formula & symmetry & case & measured & functional & cell volume per atom [Å3/atom] \\
\hline
LuHBr & R-3m & - & - & rVV10 & 19 \\
Nb2Pd & No. 69 & +0.5% isotropic strain within the (100) plane & - & r2SCAN+rVV10 & 17 \\
CuPt-ordered InGaP2 & - & - & - & LDA & 22 \\
Ta2Nb2CN & No. 156 & -2% isotropic strain within the (11-20) plane & - & PET-OMat-S (machine-learned potential) & 14 \\
TiTaW2 & No. 47 & - & - & LDA & 16 \\
BiGaO3 & Pcca & +1.2% uniaxial strain along [001] & - & r2SCAN & 14 \\
NbMo4Si & Amm2 & +1% uniaxial strain along [001] & - & BEEF-vdW & 16 \\
CdHg3ZnTe5 & No. 160 & - & - & r2SCAN & 34 \\
A15 Cr & - & - & Cr (Im-3m): volume = 11.99 Å³/atom (diffraction) & HISS & 11 \\
AgCuHgSnTe4 & No. 82 & at 4 gigapascals & - & PET-OMAD-S (machine-learned potential) & 29 \\
MgAg2TiS4 & No. 121 & - & - & r2SCAN & 23 \\
AgMg4Zn & No. 65 & - & - & LDA & 19 \\
Pd2Ag3 & No. 166 & - & - & PET-OMat-S (machine-learned potential) & 17 \\
GaAl2N3 & Imm2 & +2% biaxial strain in the (001) plane & - & PET-MAD-S 1.6+D3(BJ) (machine-learned potential) & 11 \\
YMgAl4 & No. 216 & - & - & N12 & 19 \\
HfIrCo4 & F-43m & - & - & HSE06 & 13 \\
Cd3ZnS3Te & No. 156 & - & - & PET-OMat-S (machine-learned potential) & 27 \\
Mg2CdHg4S7 & No. 160 & - & - & AM05 & 25 \\
Ca3ZnN2O & P4/mmm & - & - & HSE06 & 15 \\
Cu2SnS3 & No. 9 & at 9 gigapascals & Cu2SnS3 (Cc) at ambient pressure: volume = 20.06 Å³/atom (293 K, diffraction) & HISS & 18 \\
xenotime-type LuPO4 & - & - & volume = 11.45 Å³/atom (diffraction) & r2SCAN+rVV10 & 11 \\
NaCl-type MgTe & - & - & MgTe (P63mc): volume = 33.00 Å³/atom (diffraction) & PBEsol+D3(BJ) & 25 \\
AuCuAl2O4 & No. 187 & - & - & r2SCAN & 11 \\
InGa5P3Sb3 & No. 156 & at 1 gigapascals & - & r2SCAN+D3(BJ) & 25 \\